{"compound": "Pd2Se3S", "space_group": "Pc", "method": "DFT (LDA)", "remark": "doubtful", "electronic DOS in a window of about ±0.4 eV centered on the Fermi energy [states/eV per atom]": 0.257}
{"compound": "CuBiO2 (copper bismuth oxide)", "space_group": "P4mm", "method": "optB88-vdW", "formation energy per atom [eV per atom]": -0.91}
{"compound": "CoPd3Ni2", "space_group": "Amm2", "system": "+2% biaxial strain in the (001) plane", "method": "EAM (force field)", "strain energy [meV per atom]": 6.999, "mean in-plane stress σ_∥ (positive = tensile) [GPa]": 4.175}
{"compound": "CoNiAu2Sn4 intermetallic", "space_group": "P2/m", "method": "DFT (r2SCAN)", "shortest Au nearest-neighbour distance [Å]": 2.648, "maximum first-shell bond length around gold [Å]": 2.857}
{"compound": "PdAuSn2 intermetallic", "space_group": "P-3m1", "system": "+1.5% uniaxial strain along [0001]", "method": "revPBE", "electronic DOS in a window of about ±0.2 eV centered on the Fermi energy [states/eV per atom]": 0.365, "mean Fermi speed [10⁵ m/s]": 9.297}
{"compound": "GeIn2S2Te2", "space_group": "R3m", "system": "at 1.5 GPa", "method": "DFT (r2SCAN)", "electronic DOS in a window of about ±0.2 eV centered on the Fermi energy [states/eV per atom]": 0.543}
{"compound": "spinel MnO4Ti2", "system": "+0.5% uniaxial strain along [110]", "method": "BLYP", "total magnetic moment per atom [Bohr magnetons per atom]": 0.51}
{"compound": "PtSb2", "space_group": "P-3m1", "method": "DFT (r2SCAN)", "remark": "doubtful: it includes the strain energy of another functional's geometry", "formation energy per atom [eV per atom]": -0.34, "experimental value": "PtSb2 (Pa-3): formation enthalpy -159.6 kJ/mol (powder, high-temperature direct synthesis calorimetry)"}
{"compound": "sinoite (N2OSi2)", "system": "+2% uniaxial strain along [001], other dimensions held", "method": "PBEsol+D3(BJ)", "strain energy [meV per atom]": 4.355, "uniaxial stress σ (positive in tension) [GPa]": 6.014}
{"compound": "Pb2ZrNbO6 (lead zirconium niobium oxide)", "space_group": "Fm-3m", "system": "+0.75% shear strain between [110] and [001]", "method": "AM05", "electronic DOS in a window of about ±0.2 eV centered on the Fermi energy [states/eV per atom]": 0.368}
{"compound": "Pt2Mo-type Ni2V", "method": "PET-OMat-S (machine-learned potential)", "formation energy per atom [eV per atom]": -0.23}
{"compound": "Ni6Al7In2 intermetallic", "space_group": "R3", "system": "-1.2% uniaxial strain along [1-100]", "method": "RPBE", "electronic DOS in a window of about ±0.4 eV centered on the Fermi energy [states/eV per atom]": 0.298}